First-principles data

## In1 Sb1 Se3 (R3c)
HSE12s results
calculated min. direct gap: 1.489 eV
experiment: In1 Sb1 Se3 (Pnma): band gap = 0.92 eV (optical measurement)

## Ag1 S1 Se1 Y1 (Cmm2), +2.25% uniaxial deformation along [010], cell otherwise fixed
r2SCAN+D3(BJ)-ATM results
calculated min. direct gap: 1.291 eV